| formula | symmetry | case | theory | remark | result | experimental value |
|---|---|---|---|---|---|---|
| monoclinic Co3MnPt2 | C2/m | - | PBEsol+DMFT | - | largest lasting moment of a d shell in the paramagnet 3.216 μB; largest instantaneous moment of a d shell 3.475 μB | - |
| Pb4H6Cl10Si4 | P-1 | - | r²SCAN+D3(BJ) | - | calculated smallest direct gap 2.497 eV | - |
| orthorhombic O2Zr | Pnma | on the lattice of TiO2 | HSE | - | calculated band gap 6.21 eV | O2Zr (phase not stated): band gap = 5.8 eV (gate oxide) |
| monoclinic ordered Tl2Cd0.5Hg0.5S2 | P2/m | on the lattice of Tl4CdHgSe4 | r²SCAN | - | onset of strong absorption (10 per μm) 2.346 eV; reflectance at 589 nm 29.54 %; refractive index at 589 nm 3.357; extinction coefficient at 589 nm 0.271; refractive index at 193 nm 1.304; extinction coefficient at 193 nm 1.667 | - |
| FeGeOS | P4/nmm | - | HSE | - | net magnetic moment 1.00 μB per atom | - |
| tetragonal Co2Ir12Ni | I4/m | +1.6% biaxial strain in the (001) plane | GGA-PBEsol | - | lattice constant a 6.060 Å; lattice constant c 11.14 Å; density 20.16 g/cm³; mean distance to the nearest neighbour 2.651 Å; shortest distance from Ir to its first shell of neighbours 2.649 Å; longest distance from Ir to its first shell of neighbours 2.764 Å | - |
| Sb4As2TeS3 | Cm | +1.6% uniaxial strain along [010] | HSE06+D3 | - | longest distance from Sb to its first shell of neighbours 2.821 Å; mean transverse strain -0.648 % | - |
| wurtzite AlSb | P63mc | - | GGA-PBEsol | - | shear modulus (Hill average) 28.01 GPa; Young's modulus (Hill average) 71.60 GPa; energy relative to the Pa-3 structure -79.66 meV/atom; Poisson's ratio (Hill average) 0.278; Vickers hardness (empirical estimate) 4.229 GPa | AlSb (F-43m): shear modulus = 33 GPa (polycrystal, 298 K), Young's modulus = 83 GPa (polycrystal, 298 K), Poisson's ratio = 0.268 (isotropic average of measured elastic constants), Knoop hardness = 4 GPa |
| sigma-Ni2O7P2 | P21/c | - | GGA-PBEsol | not the ground state | calculated band gap 0.93 eV | - |
| monoclinic CoGe4Pt3 | Pm | - | GGA-PBEsol | - | volume 15.2 Å³ per atom | - |
| tetragonal N2SrZr | I-42d | - | DD-r²SCANH | - | calculated band gap 3.64 eV | - |
| Nb2Cr3Mo | R-3m | - | HISS | - | volume 14.3 Å³ per atom | - |
| orthorhombic Pt5Re3 | Cmmm | - | GGA-PBEsol | - | calculated band gap 0.00 eV | - |
| cubic AuF6P | Fm-3m | - | SevenNet-l3i5 (machine-learned potential) | - | volume 18.5 Å³ per atom | - |
| kesterite-type Cu2S4SnZn | - | -3.6% uniaxial strain along [110], other dimensions held | HSE | - | calculated smallest direct gap 1.532 eV; energy relative to the unstrained cell 10.69 meV/atom; uniaxial stress, positive in tension -4.586 GPa | - |
| monoclinic GaS3Sb3Te3 | Pm | -1.5% uniaxial strain along [010] | rev-vdW-DF2 | - | reflectance at 589 nm 59.63 %; refractive index at 589 nm 4.481; refractive index at 193 nm 1.344; extinction coefficient at 193 nm 1.695 | - |